| formula | space group | case | observed | theory | remark | result |
|---|---|---|---|---|---|---|
| BaO4Y2 | Pnma, No. 62 | - | - | HSE06 | - | calculated E_g (direct) 4.85 eV; density 5.81 g/cc; energy above the convex hull of competing phases -19 meV per atom |
| Ag2HgSnTe3S | Cm | neutral Te vacancy | - | r²SCAN+rVV10 | - | vacancy-induced change in total magnetic moment 0.00 μB |
| InSbTeZn | R3m, No. 160 | - | - | DD-r²SCANH with spin-orbit coupling | - | DD-r²SCANH direct–fundamental gap difference E_g,dir − E_g 0.00 eV |
| IrMg6 | Cmcm, No. 63 | - | - | r2SCAN | - | magnetization M 0.00 μB/atom |
| Ag4InMg | C2/m, No. 12 | - | - | r2SCAN | - | cell volume per atom 18.2 Å3/atom |
| K2Si | R-3m, No. 166 | (02-21)-oriented surface | - | r²SCAN+rVV10 | - | surface formation energy 0.28 J/m^2 |
| Lu2Pt | Pnma, No. 62 | - | - | r2SCAN | - | density 13.06 g/cc; energy above the convex hull of competing phases -57 meV per atom; cohesive energy per atom 5.83 eV atom⁻¹; N(E_F) 0.80 per eV per atom |
| Pd2Sb | I4/mmm, No. 139 | (110)-oriented surface | - | r2SCAN | - | vacuum work function 4.67 eV |
| Ag2In2Se6Si | Cc, No. 9 | - | band gap = 1.76 eV (100 K, optical absorption edge), optical gap = 1.72 eV (single crystal, 200 K) | HSE06 | - | calculated E_g (direct) 1.42 eV; calculated SOC-corrected band gap 1.41 eV |
| BeSb2Si | I-42d, No. 122 | - | - | r²SCAN+rVV10 | - | surface energy γ of the lowest-energy face in its most stable termination 0.69 J/m^2 |
| F6K2MgZn | P4/mmm, No. 123 | - | - | HSE06 | - | calculated E_g (direct) 8.29 eV |
| Cu2F6Hg2S | Fd-3m, No. 227 | - | - | r2SCAN | the magnetic order is undecided | magnetization M 0.18 μB/atom |